{"compound": "C4H6N4O3S2", "space_group": "P-1", "system": "at 6 GPa", "method": "HSE06+D3(BJ)", "V/N [Å³/atom]": 9, "experiment": "C4H6N4O3S2 (P-1) at ambient pressure: volume 10.81 Å³/atom (100 K, diffraction)"}